According to r2SCAN+U shifted to the HSE06 gap, tetragonal AcMo2O8Pa (space group I-4) has a computed onset above band gap of 0.13 eV, an onset of direct absorption at 10 per μm of 2.11 eV, a direct absorption at 589 nm of 9.6 per μm and an efficiency of an ideal solar cell 0.5 μm thick by direct absorption of 20.1 %.

According to DFT-r2SCAN, rhombohedral BaIrNi2 (space group R3m) has a mean Bader charge (Ba) of 1.25 e, a mean Bader charge (Ni) of -0.16 e and a mean Bader charge (Ir) of -0.93 e.

At the DFT-r2SCAN level, triclinic AlBiGa (space group P-1) shows an interband ε2 (0.5 eV) of 90, an interband ε2 (0.75 eV) of 73, an interband ε2 (1 eV) of 69, an interband ε2 (1.25 eV) of 52, an interband ε2 (1.5 eV) of 46 and an interband ε2 (2 eV) of 32.

At the r2SCAN+rVV10 level, Ti2PS10 (space group P21212) shows an electron mass within layers of 1.2 m_e, an electron density of states mass of 2.3 m_e, an effective density of conduction states at 300 K of 8.5e+19 per cm³, a distance to the next conduction band of 0.08 eV, a hole mass of 5.3 m_e and a hole mass within layers of 5.7 m_e.

At the DFT-r2SCAN level, orthorhombic LuSn2 (space group Cmcm) shows a states at the Fermi level per eV per atom of its element (Lu 5d) of 0.48, a states at the Fermi level per eV per atom of its element (Lu 4f) of 0.002, a states at the Fermi level per eV per atom of its element (Sn 5s) of 0.039 and a states at the Fermi level per eV per atom of its element (Sn 5p) of 0.26.

At the DFT-r2SCAN level, rhombohedral MgRh4Sc2Zr (space group R-3m) shows a quadrupole coupling size (Mg) of 0.285 MHz, a highest NQR line (Mg) of 0.085 MHz, a field gradient Vzz (Zr) of 0.52 ×10²¹ V/m², a field gradient's asymmetry (Zr) of 0.00, a quadrupole coupling size (Zr) of 2.19 MHz and a highest NQR line (Zr) of 0.658 MHz.

According to r2SCAN+rVV10, monoclinic Br6HoK3 (space group P21/c) has a mean Bader charge (K) of 0.85 e, a mean Bader charge (Ho) of 2.04 e and a mean Bader charge (Br) of -0.77 e.

According to r2SCAN+rVV10, triclinic As2Cs3LuS8 (space group P-1) has an electrons per atom (filled shells, Cs 5p) of 6.0, a band centre from the valence band top (filled shells, Cs 5p) of -7.42 eV, an electrons per atom (filled shells, Lu 5d) of 1.8, an electrons per atom (filled shells, Lu 4f) of 14, a band centre from the valence band top (filled shells, Lu 4f) of -3.98 eV and an electrons per atom (filled shells, As 4s) of 1.4.

According to r2SCAN shifted to the HSE06 gap, SrZnF6 (space group P-1) has a computed onset above band gap of 0.13 eV, an onset of direct absorption at 10 per μm of 2.42 eV, a direct absorption at 589 nm of 0.00 per μm and an efficiency of an ideal solar cell 0.5 μm thick by direct absorption of 14.5 %.

At the DFT-r2SCAN level, orthorhombic CoNb2Pt5 (space group Amm2) shows a shear modulus of 104 GPa, a Young's modulus of 275 GPa, a Poisson ratio of 0.32, a density of 16.6 g/cm³, a hydrostatic bulk modulus of 255 GPa and a universal anisotropy index of 0.20.

At the DFT-HSE06 level, orthorhombic TlRa2Cu2CmO7 (space group Pmm2) shows a computed least direct gap of 2.22 eV.

According to DFT-r2SCAN, orthorhombic Al4AuCa (space group Cmcm) has an elastic constant (C44) of 46.5 GPa, an elastic constant (C55) of 62.0 GPa and an elastic constant (C66) of 45.7 GPa.

At the r2SCAN+rVV10 level, C12H14N2O2S4 (space group P21/c) shows an energy above hull of 174 meV/atom, a cohesive energy of 4.66 eV/atom and a density of 1.59 g/cm³.

At the DFT-r2SCAN level, tetragonal Hf3Mn2Rh (space group P4/mmm) shows an interband ε2 (0.5 eV) of 61, an interband ε2 (0.75 eV) of 33, an interband ε2 (1 eV) of 28, an interband ε2 (1.25 eV) of 28, an interband ε2 (1.5 eV) of 25 and an interband ε2 (2 eV) of 21.

According to DFT-r2SCAN, Mg3Ag3AuZn2 (space group P-62m) has a nearest neighbours (Mg–Au) of 2.71 Å, a nearest neighbours (Mg–Zn) of 2.77 Å and a nearest neighbours (Ag–Zn) of 2.84 Å.

According to r2SCAN+rVV10, LiTl2LuBr6 (space group P21/c) has an energy above hull of 0.0 meV/atom, a cohesive energy of 3.55 eV/atom, a density of 5.95 g/cm³ and a formation energy with spin-orbit coupling of -1.532 eV/atom.

According to r2SCAN+rVV10, monoclinic Rb2Se4Te (space group C2/m) has an elastic constant (C11) of 35.6 GPa, an elastic constant (C12) of 18.5 GPa, an elastic constant (C13) of 14.4 GPa, an elastic constant (C22) of 36.6 GPa, an elastic constant (C23) of 10.9 GPa and an elastic constant (C33) of 37.0 GPa.

According to DFT-r2SCAN, Sc3GeC (space group Pm-3m) has a colour CIELAB (L*) of 72, a colour CIELAB (a*) of 0.00, a colour CIELAB (b*) of 3 and a colour CIELAB (C*) of 3.

According to r2SCAN+rVV10, triclinic CrGe2La6Se14 (space group P1) has an energy above hull of 6 meV/atom, a cohesive energy of 4.98 eV/atom and a density of 5.84 g/cm³.

According to DFT-r2SCAN, tetragonal B2Co5GaNb2 (space group P4/mbm) has a site moments (Nb) of 0.12 μB and a site moments (B) of -0.04 μB.

According to r2SCAN+rVV10, triclinic AsGeP (space group P1) has a mean Bader charge (Ge) of 0.32 e, a mean Bader charge (As) of -0.06 e and a mean Bader charge (P) of -0.25 e.

According to DFT-r2SCAN, orthorhombic RhSn (space group Pnma) has a volume of 18.8 Å³/atom. Measurements on RhSn (P213) find a volume of 16.90 Å³/atom (diffraction).

According to r2SCAN+rVV10, orthorhombic BiInSe3 (space group Pnma) has an electron density of states mass of 0.75 m_e, an effective density of conduction states at 300 K of 1.6e+19 per cm³, a distance to the next conduction band of 0.34 eV, a hole mass of 1.2 m_e, a hole density of states mass of 4.2 m_e and an effective density of valence states at 300 K of 2.1e+20 per cm³.

According to DFT-r2SCAN, Cs2AgMgF6 (space group P4/mmm) has a magnetic moment of 0.00 μB/atom.